Computed values

formula; space group; system; functional; remark; result; measured
GaSi; P63mc, hexagonal; -; PBE; -; theoretical electronic band gap 0.0 eV; -
Fe2MnNi7Pt2; Pmmm, orthorhombic; +2% uniaxial deformation along [001], cell otherwise fixed; PBE; -; "density of states N(E) averaged over approximately EF ± 0.4 eV 0.881 states/eV per atom; spin polarisation near the Fermi level -38.17 %; largest local magnetic moment (spin contribution) 3.558 μB; ΔE vs. the undeformed cell 3.981 meV/atom; σ (uniaxial, tension positive) 5.118 GPa"; -
monoclinic Li2MnO3; -; under 12 GPa pressure; LDA; -; largest local magnetic moment (spin contribution) 2.464 μB; Li2MnO3 (C2/m) at ambient pressure: ordered moment = 2.296 μB (single crystal, for Mn, 10 K, single-crystal neutron diffraction)
AlN2Y; P3m1, trigonal; -; PBEsol; -; V/N 14 Å³ per atom; -
TaZr; P-3m1, trigonal; -; EAM (force field); doubtful: it relaxed to a cell whose proportions differ from the given one's by over 8%; "isotropic shear modulus μ (Hill approximation) 18.82 GPa; isotropic Young's modulus in the Voigt–Reuss–Hill (VRH) scheme 53.43 GPa; elastic stiffness constant C11 131.9 GPa; elastic stiffness constant C12 116.8 GPa; elastic stiffness constant C13 77.54 GPa; elastic stiffness constant C33 191.0 GPa"; -
SiO2; P6222; +1% uniaxial strain along [0001]; Tersoff (force field); -; "ΔE vs. the undeformed cell 0.330 meV/atom; σ (uniaxial, tension positive) 0.737 GPa"; -
Ge2SeSnTe2; P3m1, trigonal; -; PBEsol; -; heat of formation -0.2 eV per atom; -
Ge3Sn; P3m1, trigonal; +1.2% strain applied along the [0001] axis; PBEsol; -; "ΔE vs. the undeformed cell 1.321 meV/atom; σ (uniaxial, tension positive) 1.444 GPa"; -
HfPt4Si3; Pm, monoclinic; -; PBEsol; -; heat of formation -0.8 eV per atom; -
anatase titania; I41/amd, tetragonal; ε_biax = +3% in the (001) plane; PBEsol; -; "ΔE vs. the undeformed cell 18.24 meV/atom; ⟨σ∥⟩ (tension positive) 8.768 GPa"; -
Ca3In2P4; Pnnm; -; PBE0@PBE; -; theoretical Eg^dir 2.136 eV; -
Ge3Pb2Si; P3m1, trigonal; ε_biax = +1% in the (0001) plane; PBE; -; theoretical electronic band gap 0.0 eV; -
CNbSiV; R3m, rhombohedral; ε_biax = -1.5% in the (0001) plane; LDA; -; theoretical electronic band gap 0.0 eV; -
In3N4Sc; Pm-3m, cubic; ε_biax = -1.5% in the (001) plane; HSE06; -; theoretical electronic band gap 1.3 eV; -
In2GeSiO7; Cm; +1.2% biaxial strain in the (010) plane; SevenNet-l3i5 (machine-learned potential); -; "ΔE vs. the undeformed cell 2.154 meV/atom; ⟨σ∥⟩ (tension positive) 2.250 GPa"; -
TiIrCo2Si4; Pm; -; SevenNet-l3i5 (machine-learned potential); -; V/N 13 Å³ per atom; -
hexagonal Fe3Sn; -; ferromagnetic (0001) planes stacked antiferromagnetically; PBEsol; -; "density of states N(E) averaged over approximately EF ± 0.2 eV 0.964 states/eV per atom; largest local magnetic moment (spin contribution) 2.094 μB"; Fe3Sn (P63/mmc): ordered moment = 2.27 μB (single crystal, for Fe, 2 K, SQUID saturation magnetisation per Fe)
θ-aluminum oxide; -; -; LDA; -; theoretical electronic band gap 4.9 eV; band gap = 7.4 eV (θ)
HfSe8SiZr2; R3m, rhombohedral; under 4 GPa pressure; PET-OMAD-S (machine-learned potential); -; V/N 20 Å³ per atom; -
Cu3Au-type Pt3Sn; -; -; PBEsol; -; "elastic stiffness constant C44 79.23 GPa; polycrystalline Poisson's ratio ν (Hill average) 0.364; longitudinal wave speed cL in a polycrystal 4.221 km/s; transverse sound velocity vt of the polycrystalline aggregate 1.953 km/s; θD from the mean sound velocity 259.5 K"; -
BiS6Sb3; -; 2D sheet, isotropic in-plane strain of +0.8%; HSE06; -; ionization potential 6.1 eV; -
Pb2FeTaO6; P4/mmm; +2.4% biaxial strain in the (001) plane, other dimensions held; LDA; not the ground state; "density of states N(E) averaged over approximately EF ± 0.2 eV 0.314 states/eV per atom; spin polarisation near the Fermi level -46.49 %; largest local magnetic moment (spin contribution) 3.251 μB"; unstrained Pb2FeTaO6 (alloy, R3m): ordered moment = 3.08 μB (for Fe, 10 K, neutron powder diffraction)
BiO6Pb2Ta; Amm2, orthorhombic; -; LDA; doubtful: it includes the strain energy of another functional's geometry; heat of formation -2.0 eV per atom; -
Ge2S3Se; -; 2D sheet; PBEsol; -; "average nearest-neighbor distance 2.423 angstrom; thickness d from the bottommost to the topmost atom 2.925 angstrom; unit-cell edge length a 3.443 angstrom; b-axis length 5.949 angstrom; mean distance d_avg of the 6 nearest atoms from the Ge site 2.440 angstrom"; -
Co2Mn; P-3m1, trigonal; -; PBEsol; -; "density of states N(E) averaged over approximately EF ± 0.2 eV 1.550 states/eV per atom; ⟨vF⟩ 2.838 10⁵ m/s"; -
InGaS3; R-3; +1.5% uniaxial strain along [0001]; HSE06@PBE; -; theoretical electronic band gap 1.0 eV; unstrained InGaS3 (P61): band gap = 2.73 eV (imaging spectroscopic ellipsometry)
Ni2SiTa; P4mm, tetragonal; -; LDA; -; "density of states N(E) averaged over approximately EF ± 0.2 eV 0.744 states/eV per atom; ⟨vF⟩ 3.536 10⁵ m/s"; -
BaSrZr2O6; Amm2; +1.2% biaxial strain in the (001) plane; PBEsol; -; "unit-cell edge length a 8.408 angstrom; b-axis length 5.948 angstrom; lattice parameter c 5.840 angstrom; mass per unit volume 5.724 g cm⁻³; average nearest-neighbor distance 2.219 angstrom; smallest first-neighbour distance of zirconium 2.065 angstrom"; -
Ni6Ga6Sb; Immm; -; PBE; -; heat of formation -0.2 eV per atom; -
HgMgSe4Zn2; Pmm2, orthorhombic; ε_biax = +0.5% in the (001) plane; PBE; -; theoretical Eg^dir 0.662 eV; -
IIn4O4P; C2/m, monoclinic; -; r²SCAN; -; V/N 19 Å³ per atom; -
Li3N; P6/mmm; +1% biaxial strain in the (0001) plane; PBEsol; -; "ΔE vs. the undeformed cell 0.715 meV/atom; ⟨σ∥⟩ (tension positive) 1.525 GPa"; -